Simulation summary

Calculations on Pt2CuAl (P4/mmm) with DFT (PBEsol) yield an elastic constant C13 of 186.3 GPa, an elastic constant C33 of 280.0 GPa, an elastic constant C44 of 113.7 GPa, a Poisson's ratio (Hill average) of 0.315, a longitudinal speed of sound in a polycrystal of 4.869 km/s and a transverse speed of sound in a polycrystal of 2.529 km/s.

With HISS, we obtain for CuAu-ordered CuInS2 (P-4m2) a mean electron mass of 0.18 m_e. In experiments on CuInS2 (I-42d), the electron mass is 0.16 m_e.

Calculations on Hg4SSeTe2 (No. 121) (-1.2% uniaxial strain along [110]) with BEEF-vdW yield an energy relative to the unstrained cell of 0.489 meV/atom and a uniaxial stress, positive in tension of -0.386 GPa.

With r2SCAN+D3(BJ), we obtain for RhO2F6 (No. 2) (at 4 GPa) a largest spin moment on one atom of 1.254 μB.

Calculations on In3Al2As3Sb2 (R3m) with DFT (PBEsol) yield a lowest optical phonon at the zone centre (negative if imaginary) of 27.88 cm⁻¹, a mean lattice thermal conductivity at 300 K of 8.808 W/(m K), a lattice thermal conductivity across the c axis at 300 K of 10.82 W/(m K) and a mean lattice thermal conductivity at 300 K with a single isotope of each element of 8.841 W/(m K).

With DFT (PBEsol), we obtain for ZnHg4S4Te (No. 82) a bulk modulus of 58 GPa.

With HSE06 hybrid DFT, we obtain for WMnFeAl (No. 216) (-1% biaxial strain in the (001) plane) an energy relative to the unstrained cell of 4.397 meV/atom and a mean in-plane stress, positive in tension of -5.868 GPa.

Calculations on Hf2MnRh (P4/mmm) (+1.6% uniaxial strain along [110], other dimensions held) with HSE06 hybrid DFT (remark: doubtful) yield a mean Fermi velocity of 4.702 10⁵ m/s.